{"compound": "NbW₃Se₈", "space_group": "Pmm2", "method": "r²SCAN+rVV10", "DOS near EF (about ±0.4 eV) [states/eV per atom]": 0.267}
{"compound": "MgCd3O4", "space_group": "P3m1", "method": "SevenNet-0 (machine-learned potential)", "formation energy from the elements [eV/atom]": -1.4}
{"compound": "Hg6Si2O7", "space_group": "C2/m", "system": "Ge substituting for Si, 1 in 4", "method": "HSE06@PBE", "calculated widest band gap in the vicinity of the Fermi level [eV]": 2.141, "calculated HOMO-LUMO energy gap ΔEHL [eV]": 2.141}
{"compound": "ordered Sn₀.₂₅Si₀.₇₅(11-20) slab", "space_group": "P3m1", "system": "H-terminated 6.1 Å slab", "method": "LDA", "remark": "doubtful: it includes the strain energy of another functional's geometry", "surface formation energy with respect to the bulk and H₂ molecules [J m⁻²]": 0.019}
{"compound": "ordered Ta₀.₅Nb₀.₅C", "space_group": "P4/mmm", "system": "neutral tantalum vacancy (V_Ta), relative to the pure elements, supercell of 32 atoms", "method": "PET-OMAD-S (machine-learned potential)", "formation enthalpy [eV]": 4.5}
{"compound": "alpha-cristobalite silicon(IV) oxide", "method": "HSE06@PBE", "calculated electronic band gap [eV]": 7.6, "experiment": "SiO2 (α-quartz, P3121): band gap 8.9 eV"}
{"compound": "Pt2GeSi", "space_group": "Pmma", "system": "(100) surface, 7.3 Å film", "method": "PET-OMat-S (machine-learned potential)", "surface energy [J m⁻²]": 0.5}
{"compound": "MnCo2Si", "system": "(110) film, about 8 Å thick, with Ni for the outermost Co", "method": "r²SCAN", "calculated electronic band gap [eV]": 0.0}
{"compound": "NiFeSb", "space_group": "R3m", "system": "silver incorporated on the nickel sublattice (Ag_Ni), 1 of 8 replaced", "method": "GGA-PBEsol", "remark": "doubtful", "net spin magnetisation per cell [μ_B]": 0.018, "largest local spin magnetic moment μ_spin [μ_B]": 2.946}
{"compound": "InGaNAs(11-20) slab", "space_group": "P3m1", "system": "film thickness 3.7 Å", "method": "GGA-PBEsol", "EA [eV]": 3.7}
{"compound": "CoNi(110) slab", "space_group": "P4/mmm", "system": "film thickness 6.9 Å", "method": "GGA-PBEsol", "surface energy [J m⁻²]": 2.8}
{"compound": "PtSeTe(11-20) slab", "space_group": "P3m1", "system": "film thickness 7.8 Å", "method": "GGA-PBEsol", "DOS near EF (about ±0.2 eV) [states/eV per atom]": 0.667}
{"compound": "TaW₂(10-10) slab", "space_group": "P-3m1", "system": "film thickness 3.9 Å", "method": "GGA-PBEsol", "remark": "doubtful: it includes the strain energy of another functional's geometry", "surface energy [J m⁻²]": 3.6}
{"compound": "wurtzite gallium monoarsenide", "method": "Tersoff (force field)", "average volume per atom [A^3/atom]": 23, "experiment": "GaAs (F-43m): volume 22.59 Å³/atom (diffraction)"}
{"compound": "TiWTa₄Al₁₈", "space_group": "Cmmm", "method": "rev-vdW-DF2", "remark": "doubtful: it includes the strain energy of another functional's geometry", "TiTa₂Al₉–WTa₂Al₉ mixing energy (Fmmm endmembers as reference) [meV per atom]": -6.470}
{"compound": "CuPt-ordered In2AsSb", "space_group": "R3m", "method": "GGA-PBEsol", "lattice parameter a [Å]": 4.460, "unit cell dimension c [Å]": 21.88, "ρ [g/cm^3]": 5.633, "mean nearest-neighbor separation [Å]": 2.686, "shortest interatomic distance d_min [Å]": 2.637}
{"compound": "InGaAlSb₃(11-20) slab", "space_group": "P3m1", "system": "film thickness 8.9 Å", "method": "LDA", "valence band maximum below the vacuum level [eV]": 4.8}
{"compound": "wolframite-type ScTaO4", "space_group": "P2/c", "method": "GGA-PBE", "remark": "doubtful: it includes the strain energy of another functional's geometry", "formation energy from the elements [eV/atom]": -3.2}
{"compound": "Nb₂Cr₂CN", "space_group": "P4mm", "method": "GGA-PBEsol", "single-crystal elastic constant C33 [GPa]": 535.4, "single-crystal elastic constant C44 [GPa]": 127.1, "Hill-averaged Poisson ratio": 0.257, "polycrystalline P-wave velocity [km/s]": 8.201, "vt (polycrystal) [km/s]": 4.691, "θD from elastic constants [K]": 695.9}
{"compound": "InGaSbAs", "space_group": "R3m", "method": "GGA-PBEsol", "formation energy from the elements [eV/atom]": -0.2}
{"compound": "CdHg₄Se₄Te", "space_group": "Imm2", "method": "PET-MAD-S 1.6+D3(BJ) (machine-learned potential)", "average volume per atom [A^3/atom]": 30}
{"compound": "orthorhombic BaBr2", "space_group": "Pnma", "method": "B3LYP", "calculated widest band gap in the vicinity of the Fermi level [eV]": 5.829, "calculated HOMO-LUMO energy gap ΔEHL [eV]": 5.829}
{"compound": "ferroelectric lithium metaniobate(11-20) slab", "space_group": "R3c", "system": "film thickness 7.7 Å", "method": "HSE06@PBE", "EA [eV]": 3.6, "experiment": "LiNbO3 (R3c): electron affinity 1.5 eV"}
{"compound": "Ba₃HfPb₂O₉", "space_group": "P4/mmm", "system": "neutral barium vacancy (V_Ba) (site 1 of 2), 30 atoms per supercell", "method": "r²SCAN", "DOS near EF (about ±0.4 eV) [states/eV per atom]": 0.656}